DFT results

compound  symmetry  functional  atomic volume [Å³ per atom]  measured
ordered Mg0.5Zn0.5O  Pna2_1, no. 33  r²SCAN  11.8  -
1T-NbS2  -  r2SCAN+D4  19.7  -
Li2CuO2  Immm  r2SCAN+U  9.7  volume = 9.80 Å³/atom (diffraction)
SrMg7Zn16N16  P-3m1, no. 164  r2SCANh  11.2  -
NaHfTaV2Ge2O  P4/nmm, no. 129  r²SCAN  15.7  -
LiTb6Mg22  Fm-3m  r²SCAN  24.6  -
ilmenite-type ZnSnO3  -  HSE06  11.4  -
SrNiSi2O6  C2/c, no. 15  r2SCAN+U  11.5  -